First-principles data

In2GaP2As (Immm) (at 20 GPa) was studied in PET-OMat-S (machine-learned potential), where its average volume per atom equals 17 Å³/atom.
Within r2SCAN+rVV10, Hf4Pt3Pd (Pm, No. 6) is found to have an average volume per atom of 18 Å³/atom.
ZnLa5S8 (I-4) was studied in r2SCAN meta-GGA, where its average volume per atom equals 24 Å³/atom.
Co3Ni2 (P4/mmm) (+1.5% biaxial strain in the (110) plane) was studied in PET-OMat-S (machine-learned potential), where its average volume per atom equals 11 Å³/atom.
Experimentally, CuAlO2 (P63/mmc) has a volume of 9.99 Å³/atom (diffraction). Within DFT (PBEsol), 2H-copper aluminum oxide (P6_3/mmc, No. 194) is found to have an average volume per atom of 10 Å³/atom.
In experiments on ZrPt3 (Pm-3m), the volume is 15.88 Å³/atom (diffraction). Within optB88-vdW, ZrPt3 (I4/mmm, No. 139) is found to have an average volume per atom of 17 Å³/atom.
Experiment gives WCl6 (R-3) a volume of 25.50 Å³/atom (diffraction). tungsten hexachloride (R-3, No. 148) was studied in MACE-MPA-0+D3(BJ) (machine-learned potential), where its average volume per atom equals 27 Å³/atom.
Experimentally, unstrained Ni2B (I4/mcm) has a volume of 8.82 Å³/atom (diffraction). Within mBEEF, dinickel boride (I4/mcm, No. 140) (+1% axial strain in the [001] direction) is found to have an average volume per atom of 8 Å³/atom.
Within HSE06 hybrid DFT, Sc2Ir3Pb2 (R3m, No. 160) is found to have an average volume per atom of 19 Å³/atom.
Within r2SCAN meta-GGA, Be2CuScTe4 (Fmm2) is found to have an average volume per atom of 26 Å³/atom.
Within DFT (PBEsol), IrNiPd4 (Amm2, No. 38) is found to have an average volume per atom of 14 Å³/atom.
AlYAg2 (Fm-3m) was studied in PET-OMAD-S (machine-learned potential), where its average volume per atom equals 19 Å³/atom.
Within r2SCAN meta-GGA, Cs2ThI6 (Fm-3m, No. 225) is found to have an average volume per atom of 50 Å³/atom.
C4H10Se (P1, No. 1) was studied in rVV10, where its average volume per atom equals 9 Å³/atom.
Within DFT-LDA, Ba2FePbS6 (P4/mmm, No. 123) is found to have an average volume per atom of 24 Å³/atom.
In experiments on BaSi2 (Pnma) at ambient pressure, the volume is 29.03 Å³/atom (diffraction). orthorhombic barium disilicide (at a pressure of 8 GPa) was studied in PET-OMat-S (machine-learned potential), where its average volume per atom equals 24 Å³/atom.
SrTiV2O8 (P-3m1, No. 164) (input structure in space group P-3m1) was studied in r2SCAN meta-GGA, where its average volume per atom equals 15 Å³/atom.
Within r2SCAN+D3(BJ), TiMo2S8 (P-3m1, No. 164) (at a pressure of 1 GPa) is found to have an average volume per atom of 23 Å³/atom.
Experiment gives Mo3Se4 (R-3) a volume of 21.06 Å³/atom (diffraction). Mo3Se4 (R-3m) was studied in r2SCAN+rVV10 (remark: not the ground state), where its average volume per atom equals 21 Å³/atom.
Na2HgSnSSe3 (Cm, No. 8) was studied in optB88-vdW, where its average volume per atom equals 28 Å³/atom.
Sr6ZnAl (Cmmm, No. 65) was studied in r2SCAN meta-GGA, where its average volume per atom equals 43 Å³/atom.
Ba3GeAlSn2 (Imm2) (-3% uniaxial strain along [100]) was studied in PET-OMat-S (machine-learned potential), where its average volume per atom equals 35 Å³/atom.
Within PET-OMat-S (machine-learned potential), Cs2IrF5 (P4/mmm, No. 123) is found to have an average volume per atom of 23 Å³/atom.
As measured, MgCl2 (P-3m1) has a volume of 22.68 Å³/atom (diffraction). Within r2SCAN meta-GGA, magnesium chloride (Fm-3m, No. 225) is found to have an average volume per atom of 21 Å³/atom.
Within DFT (PBEsol), Sr2PtO4 (Cmmm) is found to have an average volume per atom of 17 Å³/atom.
Pb2CdSnS4 (I4/mmm, No. 139) was studied in PET-MAD-S 1.6 (machine-learned potential), where its average volume per atom equals 25 Å³/atom.
BaZrN2 (R-3m) (-1.6% biaxial strain in the (10-10) plane) was studied in r2SCAN meta-GGA, where its average volume per atom equals 16 Å³/atom.
LiLa2NbO6 (P2_1/c, No. 14) was studied in DFT (PBEsol), where its average volume per atom equals 13 Å³/atom.
Within DFT (PBEsol), NiAg3Cu4 (Pmm2, No. 25) is found to have an average volume per atom of 13 Å³/atom.
Hf5Bi4 (I4/m, No. 87) (ε_biax = -1.6% in the (001) plane) was studied in DFT (PBEsol), where its average volume per atom equals 25 Å³/atom.
Within PET-OMat-S (machine-learned potential), Cd3Zn2STe4 (Cm, No. 8) (at a pressure of 1 GPa) is found to have an average volume per atom of 31 Å³/atom.
In experiments on C8H8BrNO2 (P21) at ambient pressure, the volume is 10.97 Å³/atom (296 K, diffraction). C8H8BrNO2 (P2_1, No. 4) (at a pressure of 1 GPa) was studied in r2SCAN+D3(BJ)-ATM, where its average volume per atom equals 10 Å³/atom.